First-principles data

According to GGA-PBEsol, tetragonal AlGaZnS4 (space group No. 82) (under 1 GPa pressure) (remark: without LO-TO splitting) has a highest Γ-point phonon frequency of 455 cm-1. According to PET-OMat-S (machine-learned potential), rhombohedral VMn3Ag3Te8 (space group No. 166) (remark: without LO-TO splitting) has a highest Γ-point phonon frequency of 195 cm-1. According to PET-OMAD-S+D3(BJ) (machine-learned potential), monoclinic C4Te6 (space group No. 14) (under 2 GPa pressure) (remark: without LO-TO splitting) has a highest Γ-point phonon frequency of 1477 cm-1. According to GGA-PBEsol, rhombohedral Bi4Cu2Ag (space group No. 166) (remark: without LO-TO splitting) has a highest Γ-point phonon frequency of 158 cm-1. At the r²SCAN+D3(BJ) level, triclinic C10H8Br2Cl2N2Pt (space group No. 2) (remark: without LO-TO splitting) shows a highest Γ-point phonon frequency of 3217 cm-1. At the r²SCAN level, tetragonal Bi3Ca7O2 (space group No. 139) (remark: without LO-TO splitting) shows a highest Γ-point phonon frequency of 324 cm-1. At the GGA-PBEsol level, Sc3Ir2Ag3 (space group P-62m) (remark: without LO-TO splitting) shows a highest Γ-point phonon frequency of 276 cm-1. According to LDA, Br3F (space group Cmc21) (remark: without LO-TO splitting) has a highest Γ-point phonon frequency of 369 cm-1. At the rev-vdW-DF2 level, hexagonal Sn5Ba (space group No. 191) (remark: without LO-TO splitting) shows a highest Γ-point phonon frequency of 119 cm-1. According to PET-OMat-S (machine-learned potential), Al6W5Ru (space group Immm) (remark: without LO-TO splitting) has a highest Γ-point phonon frequency of 348 cm-1. At the SevenNet-0 (machine-learned potential) level, rhombohedral Mo9ScY2 (space group No. 166) (remark: without LO-TO splitting) shows a highest Γ-point phonon frequency of 213 cm-1. At the MACE-MPA-0 (machine-learned potential) level, TiRuCoCu (space group Pmmm) (remark: doubtful: it relaxed to a cell whose proportions differ from the given one's by over 8%; without LO-TO splitting) shows a highest Γ-point phonon frequency of 247 cm-1. At the SevenNet-l3i5 (machine-learned potential) level, monoclinic GaTi2BaO6 (space group No. 8) (remark: without LO-TO splitting) shows a highest Γ-point phonon frequency of 721 cm-1. At the GGA-PBEsol level, hexagonal HfTi4SiN2 (space group No. 187) (remark: without LO-TO splitting) shows a highest Γ-point phonon frequency of 593 cm-1. At the PET-OMat-S (machine-learned potential) level, rhombohedral FeLa2Ba (space group No. 166) (remark: without LO-TO splitting) shows a highest Γ-point phonon frequency of 118 cm-1. At the SevenNet-0 (machine-learned potential) level, elpasolite YbNaCs2F6 (remark: without LO-TO splitting) shows a highest Γ-point phonon frequency of 359 cm-1. At the MACE-MPA-0 (machine-learned potential) level, rhombohedral CuBiO2 (space group No. 166) (remark: without LO-TO splitting) shows a highest Γ-point phonon frequency of 566 cm-1. According to MACE-MPA-0 (machine-learned potential), rhombohedral GdKSSe (space group No. 160) (remark: without LO-TO splitting) has a highest Γ-point phonon frequency of 221 cm-1. At the GGA-PBEsol level, tetragonal Pt2ZrY (space group No. 123) (remark: without LO-TO splitting) shows a highest Γ-point phonon frequency of 214 cm-1. At the PET-OMat-S (machine-learned potential) level, monoclinic In2GeF6 (space group No. 12) (remark: without LO-TO splitting) shows a highest Γ-point phonon frequency of 547 cm-1. According to PET-OMat-S (machine-learned potential), tetragonal Ni2RuTi2Si5 (space group No. 123) (remark: without LO-TO splitting) has a highest Γ-point phonon frequency of 407 cm-1. According to GGA-PBEsol, wurtzite MgS (space group P63mc) (started as wurtzite) (remark: doubtful: two programs disagree under PBEsol; without LO-TO splitting) has a highest Γ-point phonon frequency of 339 cm-1. In experiments on MgS (Fm-3m), the highest zone-centre phonon is 240 cm⁻¹ (infrared spectroscopy). According to PET-OMat-S (machine-learned potential), Ir2Rh4Al3Cd3 (space group Pmmm) (remark: without LO-TO splitting) has a highest Γ-point phonon frequency of 342 cm-1. At the PET-OMat-S (machine-learned potential) level, tetragonal AlCoMn (space group No. 107) (remark: doubtful: it relaxed to a cell whose proportions differ from the given one's by over 8%; without LO-TO splitting) shows a highest Γ-point phonon frequency of 342 cm-1. At the PET-MAD-S 1.6 (machine-learned potential) level, orthorhombic In3Ta2Sc (space group No. 65) (remark: without LO-TO splitting) shows a highest Γ-point phonon frequency of 235 cm-1. At the PET-MAD-S 1.6 (machine-learned potential) level, monoclinic W2InCuS8 (space group No. 15) (remark: without LO-TO splitting) shows a highest Γ-point phonon frequency of 469 cm-1. According to GGA-PBEsol, Sc2Rh4Pd2B (space group I4/mmm) (remark: without LO-TO splitting) has a highest Γ-point phonon frequency of 610 cm-1. According to GGA-PBEsol, Na2Nb2Se3O (space group P3m1) (remark: without LO-TO splitting) has a highest Γ-point phonon frequency of 475 cm-1. At the vdW-DF level, trigonal Pd2TiO6 (space group No. 162) (remark: without LO-TO splitting) shows a highest Γ-point phonon frequency of 643 cm-1. According to PET-OMAD-S (machine-learned potential), tetragonal Sn3Ga5 (space group No. 123) (remark: without LO-TO splitting) has a highest Γ-point phonon frequency of 130 cm-1. According to PET-MAD-S 1.6 (machine-learned potential), rhombohedral ZnCu2CdSc4 (space group No. 166) (remark: without LO-TO splitting) has a highest Γ-point phonon frequency of 231 cm-1. At the SevenNet-l3i5 (machine-learned potential) level, Y4RhTe3 (space group Cmmm) (remark: without LO-TO splitting) shows a highest Γ-point phonon frequency of 169 cm-1.